Simulation summary

CHGNet 0.3.0+D3(BJ) (machine-learned potential) predicts that Cs2InAuBr6 [Fm-3m] has a volume per atom of 33.5 Å3/atom. DFT-PBE predicts that RuMn₄Nb₃C₂ [P4/mbm, No. 127] has a volume per atom of 12.0 Å3/atom. GFN1-xTB (tight binding) gives Ti₄CuLiS₈ [F4̄3m, No. 216] (uniaxially strained by -2% along [111]) a volume per atom of 17.2 Å3/atom. DFT-PBEsol gives orthorhombic ScLaO₃ (uniaxially strained by +1.5% along [001]) a volume per atom of 13.1 Å3/atom. In the lab, unstrained ScLaO3 (Pnma) shows a volume of 13.31 Å³/atom (diffraction).